| Crystal | Symmetry | Theory | Remark | Result | measured |
|---|---|---|---|---|---|
| Cd5ZnSSe5 | R3 | DFT (r2SCAN) | - | volume per atom 27.2 Å³/atom | - |
| GaAlZr8 | P4/m, tetragonal | DFT (r2SCAN) | without LO-TO splitting | top zone-centre optical mode 242 1/cm | - |
| fergusonite TaYO4 | C2/c, monoclinic | DFT (r2SCAN) | - | volume per atom 12.3 Å³/atom | TaYO4 (P2/c): volume = 12.25 Å³/atom (diffraction) |
| Sc2SbSe | P4/mmm, tetragonal | DFT (LDA) | without LO-TO splitting | top zone-centre optical mode 272 1/cm | - |
| KInH2F4 | I422 | hybrid DFT (HSE06) | - | crystallographic density Dx 3.204 g/cm³; average nearest-neighbor distance 1.568 Å; length of lattice vector a 5.799 Å; c 7.149 Å; In-site bond length averaged over the 8 nearest neighbours 2.870 Å | - |
| MgZn3S2Se2 | C2 | PET-OMAD-S (machine-learned potential) | - | formation energy referenced to the I-42d phases of Mg2SSe and Zn2SSe 8.613 meV/atom | - |
| SnSr2 | Fm-3m, cubic | DFT (r2SCAN) | - | crystallographic density Dx 3.797 g/cm³; average nearest-neighbor distance 3.469 Å; length of lattice vector a 8.012 Å; Sn-site bond length averaged over the 8 nearest neighbours 3.469 Å | SnSr2 (NiSiTi type, Pnma): density = 4.29 g/cm³ (X-ray diffraction) |
| CuBa2S3 | Immm, orthorhombic | hybrid DFT (HSE06) | without LO-TO splitting | top zone-centre optical mode 294 1/cm | - |